{"formula": "Zr₂SrBaO₆", "sg": "Amm2", "case": "under +3.38% shear between [100] and [010]", "xc": "GW (G₀W₀@PBE)", "theoretical smallest valence-to-conduction band gap at the same k-point [eV]": 4.890}
{"formula": "Al₂YLuO₆", "sg": "P4/mmm", "xc": "HSE06@PBE", "theoretical smallest valence-to-conduction band gap at the same k-point [eV]": 4.986}
{"formula": "SnGeS2", "sg": "Pmc21", "xc": "PBE0@PBE", "theoretical smallest valence-to-conduction band gap at the same k-point [eV]": 2.155}
{"formula": "hexagonal Y₂O₃", "sg": "P3̄m1", "case": "-0.5% biaxial strain parallel to (0001)", "xc": "HSE06@PBE", "theoretical smallest valence-to-conduction band gap at the same k-point [eV]": 6.103, "observed": "unstrained Y2O3 (Ia-3): band gap 5.6 eV (approximate value)"}
{"formula": "ScKO₂", "sg": "R3̄m", "case": "+3% strain along the [11̄00] axis, no transverse cell relaxation", "xc": "PBEsol", "theoretical smallest valence-to-conduction band gap at the same k-point [eV]": 3.989}
{"formula": "Y₃Ga₂ScN₆", "sg": "C2/m", "case": "same cell size and shape as ScGa₂In₃N₆", "xc": "PBEsol", "theoretical smallest valence-to-conduction band gap at the same k-point [eV]": 1.036}
{"formula": "Cs2AuInBr6", "sg": "Pmn21", "xc": "HSE06@PBE", "theoretical smallest valence-to-conduction band gap at the same k-point [eV]": 1.489}
{"formula": "GeSi5C6", "sg": "P3m1", "case": "at 4 GPa", "xc": "HSE06@PBE", "theoretical smallest valence-to-conduction band gap at the same k-point [eV]": 4.164}
{"formula": "InBiSb₄Te₉", "case": "2D slab", "xc": "HSE06@PBE", "theoretical smallest valence-to-conduction band gap at the same k-point [eV]": 1.093}
{"formula": "AlGaInSb₃", "sg": "Imm2", "xc": "HSE06@PBE", "theoretical smallest valence-to-conduction band gap at the same k-point [eV]": 0.877}
{"formula": "ZnMgO₂", "sg": "Pmc2₁", "case": "+0.8% axial strain in the [100] direction", "xc": "PBEsol", "theoretical smallest valence-to-conduction band gap at the same k-point [eV]": 2.020, "observed": "ZnMgO2 (alloy, P63mc): band gap 4.5 eV (film)"}
{"formula": "InGaS2", "case": "sheet, on the lattice of InGaSe2", "xc": "HSE06@PBE", "theoretical smallest valence-to-conduction band gap at the same k-point [eV]": 2.120}
{"formula": "B1 PbSe", "xc": "LDA", "theoretical smallest valence-to-conduction band gap at the same k-point [eV]": 0.263, "observed": "smallest direct gap 0.29 eV (rocksalt, 300 K, direct)"}
{"formula": "ZnMg₃O₄", "sg": "Pm3̄m", "case": "at p = 5 GPa", "xc": "GW (G₀W₀@PBE)", "theoretical smallest valence-to-conduction band gap at the same k-point [eV]": 5.830}
{"formula": "Ti₂PbBaO₆", "sg": "Amm2", "case": "-1.5% biaxial strain parallel to (001)", "xc": "PBEsol", "theoretical smallest valence-to-conduction band gap at the same k-point [eV]": 2.430}
{"formula": "Ge₂Sc₂Te₅", "sg": "P3̄m1", "case": "+2% biaxial strain parallel to (0001)", "xc": "HSE06", "theoretical smallest valence-to-conduction band gap at the same k-point [eV]": 1.031}
{"formula": "PbMgBr2I2", "sg": "Pmm2", "case": "on the lattice of CdMgBr2I2", "xc": "PBE+D3(BJ)", "theoretical smallest valence-to-conduction band gap at the same k-point [eV]": 2.429}
{"formula": "kalsilite (KAlSiO4)", "sg": "P63", "case": "+1% biaxial strain in the (0001) plane", "xc": "PBEsol", "theoretical smallest valence-to-conduction band gap at the same k-point [eV]": 4.526}
{"formula": "ferroelectric LiNbO3", "sg": "R3c", "case": "-1.5% biaxial strain in the (10-10) plane", "xc": "HSE06@PBE", "theoretical smallest valence-to-conduction band gap at the same k-point [eV]": 5.452, "observed": "unstrained LiNbO3 (R3c): smallest direct gap 3.9 eV (single crystal, 298 K, direct transition)"}
{"formula": "2H-SiC", "sg": "P6₃mc", "xc": "PBEsol", "theoretical smallest valence-to-conduction band gap at the same k-point [eV]": 3.848, "observed": "SiC (3C, F-43m): smallest direct gap 6.0 eV (298 K)"}
{"formula": "SnS₂", "sg": "I4̄2d", "xc": "HSE06", "theoretical smallest valence-to-conduction band gap at the same k-point [eV]": 2.636, "observed": "SnS2 (CdI2 type, P-3m1): smallest direct gap 2.88 eV (single crystal, forbidden direct transitions, optical absorption)"}
{"formula": "Ga₂AlIn₃P₆", "sg": "P31m", "xc": "HSE06@PBE", "theoretical smallest valence-to-conduction band gap at the same k-point [eV]": 1.763}
{"formula": "Cd₄Mg₃SeTe₆", "sg": "Cm", "case": "-1% biaxial strain parallel to (001)", "xc": "LAK", "theoretical smallest valence-to-conduction band gap at the same k-point [eV]": 2.038}
{"formula": "SnGeO₄", "sg": "P4̄2₁m", "xc": "PBEsol", "theoretical smallest valence-to-conduction band gap at the same k-point [eV]": 0.949}
{"formula": "Pb₂TlCsF₆", "sg": "R3", "case": "-1% biaxial strain parallel to (0001)", "xc": "PBE", "theoretical smallest valence-to-conduction band gap at the same k-point [eV]": 3.872}
{"formula": "Pb₂LiCsCl₆", "sg": "P4/mmm", "case": "at p = 3 GPa", "xc": "PBE", "theoretical smallest valence-to-conduction band gap at the same k-point [eV]": 2.067}
{"formula": "Si₂CO₆", "sg": "C222", "xc": "HSE06@PBE", "theoretical smallest valence-to-conduction band gap at the same k-point [eV]": 8.037}
{"formula": "Ga₂YLaO₆", "sg": "R32", "xc": "HSE06@PBE", "theoretical smallest valence-to-conduction band gap at the same k-point [eV]": 5.066}
{"formula": "Hf₂BiKO₆", "sg": "P4/mmm", "xc": "r2SCAN", "theoretical smallest valence-to-conduction band gap at the same k-point [eV]": 3.312}
{"formula": "AlIn₂PAs₂", "sg": "I4̄m2", "xc": "HSE06+D3(BJ)", "theoretical smallest valence-to-conduction band gap at the same k-point [eV]": 1.249}
{"formula": "MgSiN₂", "sg": "R3m", "case": "+3% biaxial strain parallel to (0001)", "xc": "GW (G₀W₀@PBEsol)", "theoretical smallest valence-to-conduction band gap at the same k-point [eV]": 2.607, "observed": "MgSiN2 (Pna21): smallest direct gap 6.35 eV (film, optical transmittance)"}
{"formula": "ThOSe", "sg": "P4/nmm", "xc": "PBE0", "theoretical smallest valence-to-conduction band gap at the same k-point [eV]": 2.151, "observed": "band gap 1.65 eV (single crystal, single-crystal optical absorption)"}